First-principles data

| compound | space group | functional | remark | bulk elastic modulus [GPa] | experiment |
|---|---|---|---|---|---|
| CaO | - | PET-OMat, Reuss's bound at 300 K, on a structure that the potential relaxed and DFT didn't | - | 100 | bulk modulus 112 GPa (298 K, isothermal) |
| cubic GdAl2 | Fd-3m, cubic | r2SCAN+D4 | - | 84 | bulk modulus 78 GPa |
| zinc-blende HgTe | - | BLYP | - | 26 | bulk modulus 42.3 GPa |
| siderite (FeCO3) | - | vdW-DF2, under hydrostatic pressure | - | 96 | bulk modulus 117 GPa |
| rutile FeF2 | P42/mnm | rVV10 | - | 103 | bulk modulus 99.6 GPa (rutile, isothermal, ultrasonic) |
| rock-salt NaBr | Fm-3m, cubic | optB86b-vdW | - | 22 | bulk modulus 19.9 GPa (298 K) |
| cubic TbN | Fm-3m, cubic | PBE+D3 | - | 167 | bulk modulus 176 GPa (high-pressure X-ray powder diffraction to 43 GPa) |
| xenotime-type LuPO4 | - | r2SCAN+rVV10 | - | 169 | bulk modulus 169.3 GPa (Hill average of elastic constants measured by Brillouin scattering) |
| jadarite NaLiHSiB3O8 | - | rVV10 | - | 60 | - |
| beta-alumina (NaAl11O17) | - | PBE0 | - | 166 | bulk modulus 150 GPa (β-Al2O3) |
| β-Ga2O3 | C2/m | optB88-vdW | - | 161 | bulk modulus 185 GPa (β, 298 K, Voigt average of measured single-crystal stiffnesses) |
| hexagonal Cr2GaC | P63/mmc, hexagonal | DFT (r2SCAN) | - | 143 | bulk modulus 188 GPa (MAX phase) |
| rutile TiO2 | P42/mnm, tetragonal | revTPSS | - | 221 | bulk modulus 206 GPa (rutile) |
| cubic BaZrO3 | Pm-3m, cubic | revPBE | - | 141 | - |
| Ni | Fm-3m | DFT (r2SCAN) | - | 219 | bulk modulus 176 GPa (polycrystal, annealed, commercial purity) |
| rock-salt CaTe | Fm-3m | vdW-DF-cx | - | 40 | bulk modulus 41.8 GPa (rocksalt) |
| scheelite-type CaMoO4 | I41/a | PBE+D3 | - | 79 | bulk modulus 82 GPa (high-pressure X-ray diffraction) |
| MnSiO3 | P21/c | revPBE+D3 | D3 may have made this false | 76 | bulk modulus 102 GPa (clinopyroxene P21/c) |
| tetragonal Mn3O4 | I41/amd, tetragonal | BLYP | - | 105 | bulk modulus 137 GPa (hausmannite, powder, isothermal, K' assumed 4, diamond anvil cell XRD) |
| C15 YAl2 | - | r2SCAN0 | - | 89 | bulk modulus 80 GPa |
| Al | - | r2SCAN+D3 | - | 98 | bulk modulus 70 GPa (typical value) |
| triclinic CuWO4 | P-1, triclinic | r2SCAN0 | - | 131 | bulk modulus 139 GPa |
| monoclinic V6O13 | C2/m, monoclinic | PBEsol, Reuss's bound at 300 K, on the crystal relaxed again in that | - | 168 | - |
| monoclinic CaFeSi2O6 | C2/c, monoclinic | PBE+U, Reuss's bound, as under hydrostatic pressure | - | 88 | bulk modulus 119 GPa (hedenbergite, powder, isothermal, pressure derivative assumed 4, static compression) |
| δ-Ni2Si | - | r2SCAN0 | - | 220 | bulk modulus 147 GPa (orthorhombic Pbnm, x-ray diffraction) |
| Ti2CS | P63/mmc | revPBE+D3 | - | 202 | bulk modulus 191 GPa (MAX phase) |
| melilite-type Ca2MgSi2O7 | - | vdW-DF-cx | - | 91 | bulk modulus 93.5 GPa (powder, synchrotron X-ray diffraction) |
| rock-salt LaTe | - | optB88-vdW | - | 57 | bulk modulus 60.6 GPa |
| hexagonal ReB4 | P63/mmc, hexagonal | vdW-DF2 | - | 278 | - |
| hcp Tc | P63/mmc | PET-OMat, Reuss's bound at 300 K, on a structure that the potential relaxed and DFT didn't | - | 270 | bulk modulus 281 GPa |
| CdSb | Pbca | rVV10 | - | 40 | - |
| rhombohedral Bi2MnTe4 | R-3m, rhombohedral | MS2 | - | 22 | - |